First-principles data

Q: What does PET-OMat-S+D3(BJ) (machine-learned potential) give for ScInGa2Al4P8 in Pm?
A: The atomic volume is 21.4 Å3/atom.

Q: What does MACE-MPA-0 (machine-learned potential) give for pyrite palladium diselenide?
A: The atomic volume is 20.4 Å3/atom.
In the lab, PdSe2 (Pbca) shows a volume of 21.20 Å³/atom (diffraction).

Task: estimate the PET-OMAD-S (machine-learned potential) result for rhombohedral Mg-In compound MgIn3 in #166.
Answer: atomic volume 23.8 Å3/atom

Task: estimate the WC result for NiAgAl2 in R-3m.
Answer: atomic volume 14.3 Å3/atom

Q: What does WC give for cubic Ba2TaSnO6 (barium tantalum tin oxide) in #225?
A: The atomic volume is 14.9 Å3/atom.

Task: estimate the DFT-PBEsol result for monoclinic ordered In0.5Ga1.5O3 in #8.
Answer: atomic volume 11.5 Å3/atom

Q: What does DFT-PBE give for monoclinic K-La-Al compound KLaAl8 in #12?
A: The atomic volume is 22.2 Å3/atom.

Task: estimate the PET-OMAD-S (machine-learned potential) result for rhombohedral Nb2Cd3Sb3P in #160.
Answer: atomic volume 26.1 Å3/atom

Q: What does DFT-PBEsol give for trigonal Co-Al-Fe compound Co3Al2Fe in #164?
A: The atomic volume is 11.3 Å3/atom.

Task: estimate the Buckingham (force field) result for orthorhombic titanium dioxide (TiO2) in #62.
Answer: atomic volume 17.1 Å3/atom
Experimentally, TiO2 (P42/mnm) has a volume of 10.41 Å³/atom (diffraction).

Q: What does DFT-PBE give for beta-TaNO in P21/c?
A: The atomic volume is 10.9 Å3/atom.
In experiments on it, the volume is 10.76 Å³/atom (diffraction).

Task: estimate the DFT-PBEsol result for hexagonal Na2LiSb (sodium lithium antimonide) in #186.
Answer: atomic volume 25.8 Å3/atom

Task: estimate the DFT-PBE result for tetragonal YInN2 (yttrium indium nitride) in #123.
Answer: atomic volume 14.0 Å3/atom

Q: What does GFN1-xTB (tight binding) give for cubic ordered Si0.5Sn0.125Ge0.375 in #215?
A: The atomic volume is 24.0 Å3/atom.

Task: estimate the DFT-PBEsol result for hexagonal Fe-Sn-Pb-Bi compound Fe12SnPbBi2 in #187.
Answer: atomic volume 14.3 Å3/atom

Q: What does PBE+D3(BJ) give for Al3GaP4 in P-43m?
A: The atomic volume is 20.3 Å3/atom.

Q: What does DFT-r2SCAN give for In3NP2 in P3m1?
A: The atomic volume is 22.2 Å3/atom.

Task: estimate the PBEsol+D3 result for monoclinic ordered Sb2Se1.5Te0.5S in #8.
Answer: atomic volume 25.9 Å3/atom

Task: estimate the PBE+D3(BJ) result for trigonal ordered Ga0.5Al0.5Sb0.75P0.25 in #156.
Answer: atomic volume 26.8 Å3/atom

Task: estimate the MACE-MPA-0 (machine-learned potential) result for orthorhombic Ti-Mn-Ga compound TiMnGa2 in #47.
Answer: atomic volume 14.8 Å3/atom

Task: estimate the SCAN result for monoclinic In2S2Te in #5.
Answer: atomic volume 25.5 Å3/atom

Task: estimate the DFT-PBEsol result for trigonal Co-Ni compound CoNi2 in #164.
Answer: atomic volume 10.5 Å3/atom

Task: estimate the DFT-PBE result for monoclinic gadolinium indate (GdInO3) in #12.
Answer: atomic volume 15.0 Å3/atom
Experimentally, GdInO3 (P63cm) has a volume of 14.27 Å³/atom (273 K, diffraction).

Task: estimate the DFT-PBE result for zinc-blende indium phosphide.
Answer: atomic volume 26.6 Å3/atom
Experiment gives it a volume of 25.03 Å³/atom (diffraction).

Q: What does SevenNet-0 (machine-learned potential) give for VNbO4 in Cmmm?
A: The atomic volume is 11.7 Å3/atom.

Q: What does DFT-r2SCAN give for monoclinic YScInN3 (yttrium scandium indium nitride) in #12?
A: The atomic volume is 13.0 Å3/atom.

Q: What does PET-OMAD-S (machine-learned potential) give for rhombohedral Ni-Ag compound NiAg in #166?
A: The atomic volume is 13.5 Å3/atom.

Task: estimate the DFT-PBEsol result for monoclinic TaPO5 in #15.
Answer: atomic volume 12.9 Å3/atom
In experiments on TaPO5 (P21/c), the volume is 14.08 Å³/atom (diffraction).

Q: What does optB88-vdW give for fcc gold?
A: The atomic volume is 18.0 Å3/atom.
In the lab, it shows a volume of 16.96 Å³/atom (diffraction).

Task: estimate the LAK result for tetragonal ordered PbHf0.5Ti0.5O3 in #99.
Answer: atomic volume 13.9 Å3/atom

Task: estimate the GFN1-xTB (tight binding) result for monoclinic ordered CoNiGe0.5Si1.5 in #6.
Answer: atomic volume 12.8 Å3/atom

Task: estimate the DFT-PBEsol result for hexagonal zinc telluride (ZnTe) in #181.
Answer: atomic volume 25.1 Å3/atom
Experimentally, ZnTe (F-43m) has a volume of 28.08 Å³/atom (diffraction).